compound	space group	case	experiment	method	theoretical bandgap [eV]
ZrHf3O8	C222	+2% biaxial strain parallel to (010), zero out-of-plane strain	-	DFT (PBE)	4.11
Ge2BiSbTe5	P1	P1-ordered, unlike-pair fraction 56%	-	r2SCAN meta-GGA	0.36
SnSiC2	P63mc	uniaxially strained by +0.75% along [11-20]	-	HSE06@PBE	2.39
Pd3PtNiSi5	P4mm	in the unit cell of Co3PtNiSi5	-	r2SCAN meta-GGA	0.00
Cu4OS	P-43m	uniaxially strained by -1% along [111]	-	GW (G0W0 from LDA)	1.73
Cu2SbI	P3m1	in the unit cell of Cu2SbBr	-	PBE+D3(BJ)	0.00
WMoS4	P-6m2	+3.6% uniaxial strain along [0001], other dimensions held	unstrained WMoS4 (alloy, P63/mmc): band gap = 1.4 eV (photoluminescence at ambient conditions)	GW (G0W0 from LDA)	1.49
WMoS2Se2	P-6m2	-0.5% isotropic strain within the (0001) plane	WMoS2Se2 (alloy, P63/mmc): optical gap = 1.74 eV (nanostructure, UV-Vis absorbance)	HSE06@PBE	1.27
InTe	P63/mmc	-3.6% biaxial strain parallel to (0001), zero out-of-plane strain	InTe (P63/mmc): band gap = 2.1 eV (film, 1 layer, scanning tunnelling spectroscopy)	PBE+D3(BJ)	0.25
SnSi2Ge3	I-4m2	+1.2% shear strain between [100] and [001]	-	HSE06 hybrid DFT	0.73
Ag2CuSn	P21/m	-	-	r²SCAN+D3(BJ)	0.00
Heusler AuCuZn2	-	uniaxially strained by -2% along [111]	-	r²SCAN+D3(BJ)	0.00
Na3SI	Pm-3m	starting from the Pm-3m structure	-	r²SCAN+D3(BJ)	3.21
Zn8S5Se3	P3m1	-	-	HSE06@PBE	2.58
Zn2GeSiN4	Pc	uniaxially strained by -1% along [001]	-	DFT (PBEsol)	2.59
HfTiO4	Pmmm	+1.5% uniaxial deformation along [010], cell otherwise fixed	HfTiO4 (orthorhombic, Pbcn): optical gap = 3.42 eV (film, annealed, indirect allowed transition, XPS Hf:Ti 0.38:0.62, optical absorption)	PBE0	4.11
NiIn3	P63/mmc	-	-	DFT (PBE)	0.00
Mg6Zn2PN	P4/mmm	in the unit cell of Mg6Zn2BN	-	PBE+D3	0.00
Tl2SrGeI6	P4/mmm	under an applied pressure of 1.5 GPa	-	HSEsol	1.73
BAl5N6	R32	-	-	PBE0	5.62
MgSO4	Cmcm	-	-	HSE06@PBE	7.65
GeSb2SeTe3	-	atomically thin sheet, uniaxial strain of +1% parallel to the shortest primitive vector	-	PBE0@PBE	1.59
Sb2Se3	Pnma	uniaxially strained by +1.5% along [010]	unstrained Sb2Se3 (Pnma): band gap = 1.2 eV (300 K)	PBE+D3(BJ)	0.76
SnGeO2	Cmc21	-	-	HSE06@PBE	2.30
Ti5C2N3	I4/mmm	+1% biaxial strain parallel to (110), zero out-of-plane strain	-	DFT (PBEsol)	0.00
Au4Cu2Pd3Sn3	P3m1	-	-	r2SCAN meta-GGA	0.00
NaTaSO2	P4/mmm	-1% isotropic strain within the (110) plane	-	DFT (PBE)	1.44
HfN	P63/mmc	+0.8% uniaxial strain along [0001]	unstrained HfN (Fm-3m): band gap = 0 eV (a metal, no gap)	DFT (PBE)	0.00
LaYO3	P3m1	-	-	GW (G0W0 from PBE)	5.68
Hf2WMo3N6	P3m1	at 1.5 GPa	-	r2SCAN meta-GGA	0.00
rhombohedral InSe	-	-	band gap = 1.26 eV (300 K, Photoluminescence)	PBE+D3(BJ)	0.29
InAlSeTe	P3m1	+0.8% isotropic strain within the (0001) plane	-	GLLB-SC	1.18